Relaxed structures from a DFT study of GaP (F-43m) with C on 1.56% of the P sites (3.9×10²⁰ cm⁻³); periodic array of neutral dopants, at the undoped r2SCAN lattice

They can include metastable forms, forms that only their symmetry keeps from distorting, and reference structures, such as a clean host or a free molecule. Many lattices were held, and may come from another functional.

A doped cell (1 C, 64 Ga and 63 P atoms), relaxed in r2SCAN on the undoped crystal's lattice:
128
Lattice="0 10.904 10.904 10.904 0 10.904 10.904 10.904 0" pbc="T T T"
Ga 2.699 2.699 0.009
Ga 5.479 5.479 0.009
Ga 8.364 8.364 0.186
Ga 10.718 10.718 0.186
P 1.316 1.316 1.351
P 4.089 4.089 1.354
P 6.862 6.862 1.351
C 9.541 9.541 1.363
Ga 10.718 8.364 2.54
Ga 8.364 10.718 2.54
Ga 5.449 2.729 2.725
Ga 2.729 5.449 2.725
Ga 8.174 5.472 2.73
Ga 5.472 8.174 2.73
Ga 13.61 10.908 2.73
Ga 10.908 13.61 2.73
P 9.553 6.862 4.042
P 12.22 9.529 4.042
P 6.862 9.553 4.042
P 9.529 12.22 4.042
P 4.088 1.362 4.088
P 1.362 4.088 4.088
P 6.816 4.09 4.088
P 4.09 6.816 4.088
Ga 10.895 5.479 5.425
Ga 8.174 8.174 5.432
Ga 13.603 8.187 5.425
Ga 5.479 10.895 5.425
Ga 10.908 10.908 5.432
Ga 8.187 13.603 5.425
Ga 2.726 2.726 5.452
Ga 8.179 2.729 5.455
Ga 5.452 5.452 5.452
Ga 2.729 8.179 5.455
Ga 16.353 10.903 5.455
Ga 10.903 16.353 5.455
P 6.816 1.362 6.816
P 4.089 4.089 6.815
P 9.55 4.089 6.815
P 1.362 6.816 6.816
P 6.816 6.816 6.814
P 12.265 6.817 6.811
P 9.541 9.541 6.804
P 14.993 9.531 6.815
P 4.089 9.55 6.815
P 6.817 12.265 6.811
P 12.266 12.266 6.814
P 9.531 14.993 6.815
Ga 5.452 2.726 8.178
Ga 10.895 2.699 8.205
Ga 8.179 5.449 8.175
Ga 2.726 5.452 8.178
Ga 13.629 5.453 8.179
Ga 5.449 8.179 8.175
Ga 10.901 8.181 8.173
Ga 16.383 8.187 8.205
Ga 2.699 10.895 8.205
Ga 8.181 10.901 8.173
Ga 13.633 10.903 8.175
Ga 19.078 10.908 8.198
Ga 5.453 13.629 8.179
Ga 10.903 13.633 8.175
Ga 8.187 16.383 8.205
Ga 10.908 19.078 8.198
P 6.816 4.088 9.542
P 12.265 4.085 9.543
P 4.088 6.816 9.542
P 9.541 6.814 9.54
P 14.997 6.817 9.543
P 6.814 9.541 9.54
P 12.268 9.541 9.54
P 4.085 12.265 9.543
P 9.541 12.268 9.54
P 14.994 12.266 9.542
P 6.817 14.997 9.543
P 12.266 14.994 9.542
P 9.553 1.316 9.588
P 17.766 9.529 9.588
P 1.316 9.553 9.588
P 9.529 17.766 9.588
Ga 10.901 5.447 10.907
Ga 8.177 8.177 10.903
Ga 13.635 8.181 10.907
Ga 5.447 10.901 10.907
Ga 10.905 10.905 10.903
Ga 16.376 10.908 10.9
Ga 8.181 13.635 10.907
Ga 13.633 13.633 10.905
Ga 19.078 13.61 10.9
Ga 10.908 16.376 10.9
Ga 16.353 16.353 10.905
Ga 13.61 19.078 10.9
P 9.541 4.078 12.267
P 6.814 6.814 12.267
P 12.268 6.814 12.267
P 4.078 9.541 12.267
P 9.541 9.541 12.267
P 15.004 9.541 12.267
P 17.766 12.22 12.279
P 6.814 12.268 12.267
P 12.268 12.268 12.267
P 9.541 15.004 12.267
P 14.993 14.993 12.276
P 12.22 17.766 12.279
Ga 8.181 5.447 13.627
Ga 5.447 8.181 13.627
Ga 10.905 8.177 13.631
Ga 8.177 10.905 13.631
Ga 13.635 10.901 13.627
Ga 10.901 13.635 13.627
Ga 16.383 13.603 13.621
Ga 13.603 16.383 13.621
P 9.541 6.814 14.994
P 6.814 9.541 14.994
P 12.268 9.541 14.994
P 9.541 12.268 14.994
P 14.997 12.265 14.991
P 12.265 14.997 14.991
P 17.721 14.989 14.991
P 14.989 17.721 14.991
Ga 8.181 8.181 16.361
Ga 10.901 10.901 16.361
Ga 13.629 13.629 16.355
Ga 16.357 16.357 16.355
P 9.541 9.541 17.73
P 12.265 12.265 17.723
P 14.993 14.993 17.719
P 17.721 17.721 17.723
